Computed values

* AsTe [Fm-3m], -0.5% uniaxial deformation along [001]: HISS+SOC cell volume per atom 25 Å³/atom
* SnCl3Br [Pmn21], at 0.5 GPa: r2SCAN+D3(BJ) cell volume per atom 31 Å³/atom
* Sc2TiCu [P4/mmm], -1% uniaxial deformation along [001]: DFT (PBEsol) cell volume per atom 18 Å³/atom
* HgAlInS2Te2 [C2]: DFT (PBEsol) cell volume per atom 29 Å³/atom
* hexagonal InGaO3 [P63/mmc]: optB88-vdW cell volume per atom 12 Å³/atom [experiment: volume 11.42 Å³/atom (diffraction)]
* Ti3HfC4 [Cmmm], (001) biaxial strain, ε = -2%: PET-OMat-S (machine-learned potential) cell volume per atom 11 Å³/atom
* MgAg2Mn2O6 [R-3]: PET-OMat-S (machine-learned potential) cell volume per atom 12 Å³/atom
* Mo2As3 [C2/m], (001) biaxial strain, ε = -0.8%: DFT (PBEsol) cell volume per atom 17 Å³/atom
* Mg2ScNbO6 [Fm-3m]: DFT-LDA cell volume per atom 12 Å³/atom
* Al2TaNbO8 [Pnc2], at 12 gigapascals: PET-MAD-S 1.6 (machine-learned potential) cell volume per atom 10 Å³/atom
* Fe9Se10 [P-1]: DFT (PBEsol) (remark: doubtful) cell volume per atom 18 Å³/atom
* K3Rb3H4Cl2 [C2]: HSE06 hybrid DFT cell volume per atom 29 Å³/atom